DFT results

When tetragonal Hf2TiInC (P4/mmm) is calculated with DFT-PBEsol, the density of states N(E) averaged over approximately E_F ± 0.2 eV is 0.667 states/eV per atom, the polycrystalline shear modulus in the Voigt-Reuss-Hill approximation is 88.67 GPa, the VRH Young's modulus is 223.6 GPa, the c11 is 312.2 GPa, the c12 is 71.60 GPa and the c13 is 87.71 GPa.

As measured, unstrained S (Fddd) has a band gap of 2.5 eV. When trigonal elemental sulfur (P3_221) (+1.2% shear strain between [1-100] and [11-20]) is calculated with HSE06+D3, the calculated band-gap energy is 3.46 eV.

We ran r2SCAN+SOC on tetragonal AgScSe2 (I-42d) and found that its E_form is -1.15 eV/atom.

When Hf2Nb3Pt (R-3m) is calculated with MS-B86bl, the calculated band-gap energy is 0.00 eV.

When rhombohedral BeZn2S3 (R3m) is calculated with mBJ, the hole effective mass (harmonic mean over directions) is 0.674 m₀.

We ran MACE-MPA-0 (machine-learned potential) on tetragonal FeMn2CoAl2 (I4/mmm) and found that its V/N is 12.2 Å^3/atom.

We ran DFT-PBEsol on rhombohedral Cd2ScIn3O8 (R-3m) and found that its electron band mass is 0.22 m₀.

When tetragonal ScNbMoGa (P4mm) (+1% biaxial strain in the (110) plane, other dimensions held) is calculated with HISS (remark: without LO-TO splitting), the maximum zone-center phonon frequency (no LO-TO splitting) is 287 cm^-1.

We ran hybrid DFT (HSE06) on tetragonal zirconium(IV) silicate (P4/nbm) and found that its calculated direct gap E_g,dir is 5.197 eV.

We ran DFT-PBEsol on monoclinic Cd2OS (Cm) (remark: without LO-TO splitting) and found that its maximum zone-center phonon frequency (no LO-TO splitting) is 432 cm^-1.

We ran MEAM (force field) on cubic CrMn2Ni (Fm-3m) (+3.6% biaxial strain in the (001) plane) and found that its lowest Γ-point phonon frequency excluding acoustic modes (imaginary reported as negative) is 117.8 cm^-1.

When D022 niobium trialuminide (-1.5% uniaxial strain along [100]) is calculated with DFT (r2SCAN), the density of states N(E) averaged over approximately E_F ± 0.2 eV is 0.143 states/eV per atom, the strain-induced change in total energy is 2.531 meV/atom and the applied uniaxial stress (σ > 0 for tension) is -3.436 GPa.

We ran BEEF-vdW on monoclinic NiSc2S4 (C2/m) (remark: not the ground state) and found that its E_form is -1.39 eV/atom.

We ran HISS on orthorhombic TiMoGe (Pmm2) and found that its calculated band-gap energy is 0.00 eV.

We ran PBEsol on HSE06 bands + SOC on cubic ordered Ge0.875Si0.125 (P-43m) and found that its isotropic average of the electron mobility at T = 300 K is 8824 cm2/V·s and its hole mobility μ_h at 300 K (averaged over directions) is 1791 cm2/V·s.

When trigonal AlPSiS (P3m1) is calculated with rev-vdW-DF2, the c13 is 12.17 GPa, the c33 is 31.35 GPa, the c44 is 8.38 GPa and the Voigt-Reuss-Hill Poisson ratio ν_VRH is 0.244.

We ran DFT (r2SCAN) on HfWGa (Imma) and found that its electron-phonon coupling strength λ is 0.426 and its electronic MFP λ_e (T = 300 K) is 4.973 nm.

When tetragonal LaPdAgGa2 (I-4m2) is calculated with hybrid DFT (HSE06) (remark: doubtful: it relaxed to a cell whose proportions differ from the given one's by over 8%), the calculated band-gap energy is 0.00 eV.

When rhombohedral KScO2 (R3m) is calculated with WC (remark: doubtful: it includes the strain energy of another functional's geometry), the E_form is -2.82 eV/atom.

Experimentally, unstrained TiB2 (P6/mmm) has a volume of 8.55 Å³/atom (diffraction). When hexagonal titanium diboride (-1.5% uniaxial strain along [11-20]) is calculated with hybrid DFT (HSE06), the V/N is 8.3 Å^3/atom.

When trigonal Nb2W3Mo4 (P-3m1) (+1% biaxial strain in the (0001) plane) is calculated with optB88-vdW, the density of states N(E) averaged over approximately E_F ± 0.2 eV is 0.542 states/eV per atom.

As measured, unstrained Li2MnSnSe4 (orthorhombic) has a band gap of 2.03 eV. We ran PBEsol+DMFT on Li2MnSnSe4 (I-4) (+1.5% biaxial strain in the (001) plane) and found that its calculated band-gap energy is 1.90 eV.

We ran DFT-PBEsol on rhombohedral LaFe2Si (R-3m) and found that its density of states N(E) averaged over approximately E_F ± 0.2 eV is 0.615 states/eV per atom, its average electron speed at the Fermi level is 3.179 10⁵ m/s, its spin polarization P close to the Fermi level is 3.80 %, its polycrystalline shear modulus in the Voigt-Reuss-Hill approximation is 46.35 GPa, its VRH Young's modulus is 122.2 GPa and its c11 is 250.0 GPa.

We ran DFT (r2SCAN) on Ga8P7As (R3m) and found that its E_form is -0.51 eV/atom.

Experiment gives unstrained SiP (Cmc21) a band gap of 1.71 eV. When rhombohedral silicon monophosphide (R-3m) (-2% biaxial strain in the (0001) plane) is calculated with sX-LDA, the calculated direct gap E_g,dir is 2.510 eV.

We ran PET-OMAD-S (machine-learned potential) on CdPb5Se3Te3 (P3m1) and found that its lowest Γ-point phonon frequency excluding acoustic modes (imaginary reported as negative) is 18.25 cm^-1.

We ran hybrid DFT (HSE06) on orthorhombic In2GaAlSb4 (Amm2) and found that its calculated direct gap E_g,dir is 0.567 eV.

We ran DFT-PBEsol on tetragonal BaMg6Al2 (P4/mmm) (remark: doubtful) and found that its density of states N(E) averaged over approximately E_F ± 0.2 eV is 0.467 states/eV per atom.

We ran vdW-DF3-opt2 on rhombohedral Ge2Si7C (R3m) (remark: doubtful: it includes the strain energy of another functional's geometry) and found that its E_form is 0.20 eV/atom.

When hexagonal TiBiS2 (P-6m2) is calculated with PET-OMat-S (machine-learned potential), the lowest Γ-point phonon frequency excluding acoustic modes (imaginary reported as negative) is 45.30 cm^-1.

When tetragonal B4P2AsSb (P-4m2) is calculated with GFN1-xTB (tight binding), the lowest Γ-point phonon frequency excluding acoustic modes (imaginary reported as negative) is 103.7 cm^-1.

In experiments on MoN (P-6m2), a = 2.86, c = 2.8 Å (Bh (WC type)). In experiments on MoN (hexagonal), the density is 9.2 g/cm³ (298 K). We ran DFT (r2SCAN) on WC-type MoN (P-6m2) and found that its lattice parameter a is 2.861 angstrom, its unit-cell parameter c is 2.842 angstrom, its volumetric mass density is 9.062 g/cm^3 and its ⟨d_NN⟩ is 2.179 angstrom.